Task: estimate the MACE-MPA-0 (machine-learned potential) result for lead silicide (PbSi$_5$) (P3m1).
Answer: elastic stiffness constant C$_{44}$ 25.38 GPa

Task: estimate the PBEsol result for HfSn intermetallic (Pnma).
Answer: theoretical density 11.32 g/cm³, avg. NN distance r$_{NN}$ 2.848 Å, a-axis lattice constant 7.159 Å, cell length b 4.346 Å, length of lattice vector c 5.604 Å and ⟨d⟩ from the Sn site to its 9 NNs 2.965 Å

Q: What does GFN1-xTB (tight binding) give for Ge$_9$Si$_5$ (R3m)?
A: The lowest optical-branch frequency at the BZ center (negative for an imaginary mode) is 34.60 cm-1.

Q: What does r2SCAN give for CsCl-type PdLi (-1% biaxial strain in the (001) plane)?
A: The cell volume per atom is 13.0 Å³/atom.
As measured, unstrained PdLi (Pm-3m) has a volume of 13.19 Å³/atom (diffraction).